Computed values

We ran SevenNet-0 (machine-learned potential) on monoclinic SnGeSi10 (space group No. 8) ((001) in-plane biaxial strain of -1.2%) and found that its strain-induced change in total energy is 2.796 meV/atom and its average of the two in-plane principal stresses (tension taken as positive) is -1.789 GPa.
When fluorite-type MgH2 is calculated with DFT (PBE), the average volume per atom is 9.0 Å^3/atom. When MgH2 (P42/mnm) is measured, the volume is 10.27 Å³/atom (diffraction).
We ran rSCAN on cubic SrTiO3 (space group No. 221) (+3% strain along the [111] axis, no transverse cell relaxation) and found that its electron band mass is 0.63 m_0. When SrTiO3 (Pm-3m) is measured, the electron mass is 1.8 mₑ (roughly, a density-of-states mass, at light doping, below 9 K, from the electronic specific heat, on Nb-doped single crystals).
We ran DFT (PBEsol) on wurtzite BP (space group No. 186) and found that its C33 is 464.7 GPa and its C44 is 133.7 GPa.
We ran MACE-MPA-0 (machine-learned potential) on La2PbSiO6 (space group I4/m) and found that its lowest q = 0 optical phonon frequency ν_opt (minus sign if imaginary) is -160.1 cm⁻¹.
We ran PET-OMat-S (machine-learned potential) on gray antimony (Sb) and found that its average volume per atom is 32.0 Å^3/atom. Experimentally, it has a volume of 30.21 Å³/atom (299 K, diffraction).
When orthorhombic ordered W0.75Mo0.25Se2 (space group No. 44) ((010) in-plane biaxial strain of -4.5%) is calculated with PBE+D3(BJ), the m_h* (harmonic average over directions) is 0.618 m_0, the strain-induced change in total energy is 64.33 meV/atom and the average of the two in-plane principal stresses (tension taken as positive) is -12.42 GPa.
We ran optB88-vdW on monoclinic MgZnCo2F10 (space group No. 5) and found that its E_form is -2.43 eV atom⁻¹.
When hexagonal TaMoS4 (space group No. 187) is calculated with LAK, the density of states N(E) averaged over approximately E_F ± 0.2 eV is 0.366 states/eV per atom.
When hexagonal BN ((0001) in-plane biaxial strain of -2%) is calculated with rev-vdW-DF2, the strain-induced change in total energy is 25.78 meV/atom and the average of the two in-plane principal stresses (tension taken as positive) is -23.94 GPa.
We ran SevenNet-l3i5 (machine-learned potential) on monoclinic FeCoB2 (space group No. 11) (remark: without LO-TO splitting) and found that its maximum zone-center phonon frequency (no LO-TO splitting) is 611 cm⁻¹.
We ran DFT (r2SCAN) on monoclinic Lu2Si2O7 (space group No. 11) and found that its lowest q = 0 optical phonon frequency ν_opt (minus sign if imaginary) is 84.10 cm⁻¹, its average electronic part of the relative permittivity is 3.165 and its mean long-wavelength refractive index is 1.779. When Lu2Si2O7 (C2/m) is measured, the refractive index is 1.74 (Ce-doped).
We ran DFT (PBE) on wurtzite InAs and found that its lowest q = 0 optical phonon frequency ν_opt (minus sign if imaginary) is 38.64 cm⁻¹.
We ran DFT (PBE) on hexagonal In3ClBr2 (space group No. 187) and found that its m_h* (harmonic average over directions) is 0.230 m_0.
We ran EAM (force field) on orthorhombic TiTaMo2 (space group No. 44) (remark: without LO-TO splitting) and found that its maximum zone-center phonon frequency (no LO-TO splitting) is 280 cm⁻¹.
We ran PET-OMAD-S (machine-learned potential) on high quartz (SiO2) ((0001) in-plane biaxial strain of -1%) and found that its average volume per atom is 13.7 Å^3/atom. Experiment gives unstrained SiO2 (P6222) a volume of 13.23 Å³/atom (diffraction).
When tetragonal Ti5Co11 (space group No. 99) (+1.6% (100) biaxial strain, out-of-plane dimension fixed) is calculated with DFT (PBEsol), the net magnetization is 0.45 μ_B/atom.
When tetragonal Zn4Bi2S (space group No. 123) is calculated with PBE+D3, the lowest q = 0 optical phonon frequency ν_opt (minus sign if imaginary) is -220.2 cm⁻¹.
We ran WC on rhombohedral ScInGa2O6 (space group No. 146) ((0001) in-plane biaxial strain of -0.5%) and found that its calculated band-gap energy is 3.02 eV.
When BaCdAsF (space group P4/nmm) (on the lattice of BaCdPF) is calculated with HSE06@PBE, the calculated band-gap energy is 1.72 eV.
We ran PET-MAD-S 1.6 (machine-learned potential) on rhombohedral InGaZnO4 (space group No. 160) ((0001) in-plane biaxial strain of +1%) and found that its strain-induced change in total energy is 1.929 meV/atom and its average of the two in-plane principal stresses (tension taken as positive) is 2.625 GPa.
We ran DFT (PBE) on orthorhombic InSc2N3 (space group No. 71) (using the YSc2N3 cell parameters) and found that its G_Hill is 97.97 GPa and its Young's modulus E in the Hill approximation is 241.0 GPa.
We ran MACE-MPA-0 (machine-learned potential) on cubic K2SnBr6 (space group No. 225) (at 2 gigapascals) and found that its average volume per atom is 31.2 Å^3/atom.
When hexagonal MoC (space group No. 194) (at 10 gigapascals) is calculated with DFT (r2SCAN), the average volume per atom is 10.2 Å^3/atom.